crystal; symmetry; case; experiment; theory; remark; result
Sc3C2I; P-3m1; on the lattice of Y3C2I; -; PW91; -; harmonic mean of the directional hole effective masses 0.394 m₀
hexagonal Mg2Ni; -; pressure: 5 GPa; Mg2Ni (P6222) at ambient pressure: volume 17.25 Å³/atom (diffraction); SevenNet-0 (machine-learned potential); -; atomic volume 16.1 Å³/atom
O8TiZr3; I-42m; -; -; PBE; doubtful; electron effective mass 2.77 m₀
CaF2; Fm-3m; +1% biaxial strain in the (001) plane; unstrained CaF2 (fluorite, Fm-3m): highest zone-centre phonon 323 cm⁻¹ (single crystal, 300 K, Raman spectroscopy); PBE; without LO-TO splitting; ω_max(Γ) 309 cm^-1